Calculations on orthorhombic LaWO₄ (space group Cmmm) with PBEsol yield a formation energy from the elements of -2.54 eV atom⁻¹.

Calculations on rhombohedral LiBiSSe (space group R3m) with r2SCAN yield an electron effective mass of 0.25 mₑ.

Calculations on rhombohedral Mg₂Cd₃Te₅ (space group R3m) ((101̄0) in-plane biaxial strain of -2%) with PBEsol yield a calculated smallest direct gap of 1.079 eV. Experiment gives Cd0.6Mg0.4Te (alloy, F-43m) a band gap of 2.35 eV (film, 5 K).

With PBEsol, we obtain for AgHfPd (space group P4/nmm) a lowest optical phonon frequency at Γ (imaginary shown as negative) of 79.50 1/cm.

Calculations on rhombohedral V₂Se₃ (space group R3̄c) with PBEsol (remark: not the ground state; doubtful) yield a cell volume per atom of 17.6 A^3/atom.

Calculations on K3TaSeTe3 (space group R3m) (+2.4% uniaxial strain along [1-100], other dimensions held) with HSE06 yield a mean distance to the closest neighbouring atom of 2.821 angstrom, a distance from potassium to the closest atom in its first coordination shell of 3.307 angstrom and a maximum distance from K to its first-shell neighbors of 3.683 angstrom.

With PBEsol, we obtain for Pb3GeSi6 (space group R3m) (on the lattice of Sn3GeSi6) a DOS within ~0.2 eV of E_F of 0.155 states/eV per atom.

Calculations on tetragonal CaY₂Cu₂Au (space group I4mm) with r2SCAN+D3(BJ)-ATM yield a cell volume per atom of 21.7 A^3/atom.

With GW (G0W0@PBEsol), we obtain for tetragonal InGa₂AlSb₄ (space group I4̄) a calculated smallest direct gap of 0.844 eV.

With r2SCAN, we obtain for orthorhombic W₂VSi₂Ge (space group Cmmm) a cell volume per atom of 14.2 A^3/atom.

With PBEsol+SOC, we obtain for rhombohedral CoPt (space group R3̄m) (constrained to the RhPt lattice) a calculated bandgap of 0.00 eV. Experiment gives unstrained CoPt (phase not stated) a band gap of 0 eV (metallic, no gap).

Calculations on monoclinic In₄Al₂NSb₂As₃ (space group Pm) with PBEsol+D3(BJ) (remark: doubtful: it includes the strain energy of another functional's geometry) yield a mixing energy relative to In₄Al₂NSb₅ and In₄Al₂NAs₅ in the Pm structure of 16.61 meV atom⁻¹.

With PBEsol, we obtain for LiK2AgO2 (space group I4/mmm) a directional harmonic mean hole mass ⟨1/m_h*⟩⁻¹ of 1.927 mₑ, an arithmetic mean of the Voigt and Reuss shear moduli of 20.91 GPa, a modulus of elasticity (Hill average) of 53.10 GPa, an elastic modulus C11 of 61.97 GPa and an elastic modulus C12 of 13.09 GPa.

With HSE06, we obtain for trigonal BaCaAg₂Zn₂ (space group P3̄m1) a DOS within ~0.2 eV of E_F of 0.527 states/eV per atom.

With HSEsol, we obtain for orthorhombic Nb₃MoW (space group Cmcm) a DOS within ~0.4 eV of E_F of 0.706 states/eV per atom.

Calculations on VSn (space group R-3m) with r2SCAN yield a (ρλ)_ab of 10.93 10⁻¹⁶ Ω m², a ρ_0λ along c of 8.586 10⁻¹⁶ Ω m² and a relative energy vs. the P6/mmm polymorph of 421.5 meV atom⁻¹.